With PET-OMat-S (machine-learned potential), we obtain for orthorhombic PtPdNiSi₆ (Imm2) a bulk modulus B0 of 136 GPa.
Experiment gives ZnS (F-43m) a band gap of 3.6 eV (β, 0 K). Calculations on zinc-blende ZnS (F-43m) with GW (G0W0@PBE) yield a computed E_gap of 3.33 eV.
Calculations on Ti3Mo3Al2C4 (P-3m1) with SevenNet-l3i5 (machine-learned potential) yield a Voigt–Reuss–Hill shear modulus of 79.26 GPa, an aggregate Young's modulus Y (VRH) of 207.6 GPa, a stiffness matrix element C11 of 280.3 GPa, a stiffness matrix element C12 of 114.5 GPa, a stiffness matrix element C13 of 138.0 GPa and a stiffness matrix element C33 of 301.5 GPa.
Calculations on tetragonal Sn₅CdO₆ (P4mm) with r²SCAN+D3(BJ) yield a formation energy of -1.30 eV per atom.
Calculations on tetragonal Pb₂CuIn (P4/mmm) with MACE-MPA-0 (machine-learned potential) yield a V/N of 25.6 Å³ per atom.
Calculations on rhombohedral Cs₂HfCl₃I₃ (R3m) with optB88-vdW yield a computed E_gap of 2.45 eV.
Calculations on hcp copper with GFN1-xTB (tight binding) (remark: without LO-TO splitting) yield a highest phonon wavenumber at q = 0 (without LO–TO splitting) of 150 cm-1.
Calculations on trigonal ordered MoSe₁.₅Te₀.₅ (P3m1) with PBE+D3(BJ) yield a unit cell dimension a of 3.331 Å, a unit cell dimension c of 12.97 Å, a crystallographic density Dx of 7.414 g/cm3, a mean NN distance of 2.561 Å, a shortest Te–neighbor distance in the first coordination shell of 2.703 Å and a maximum distance from Te to its first-shell neighbors of 2.703 Å.
With MACE-MPA-0 (machine-learned potential), we obtain for CrWSb2 (P-3m1) (remark: doubtful: it relaxed to a cell whose proportions differ from the given one's by over 8%) a Voigt–Reuss–Hill shear modulus of 39.80 GPa, an aggregate Young's modulus Y (VRH) of 102.8 GPa, a stiffness matrix element C11 of 105.2 GPa, a stiffness matrix element C12 of 55.84 GPa, a stiffness matrix element C13 of 105.4 GPa and a stiffness matrix element C33 of 166.9 GPa.
Calculations on tetragonal Cs₂RbTaO₈ (I4̄2m) with GGA-PBE (remark: doubtful) yield a directional harmonic mean hole mass ⟨1/mh*⟩⁻¹ of 4.879 m_e.
Calculations on trigonal LaLuAl₂O₆ (P3̄m1) (biaxial ε∥ = +2.25%, (112̄0) plane) with HSE06@PBE yield a computed direct gap Eg,dir of 5.387 eV.
When unstrained Ni2CuSn (Fm-3m) is measured, the volume is 13.05 Å³/atom (diffraction). Calculations on Ni2CuSn (Fm-3m) (+2.4% uniaxial strain along [111]) with GGA-PBE yield a V/N of 13.6 Å³ per atom.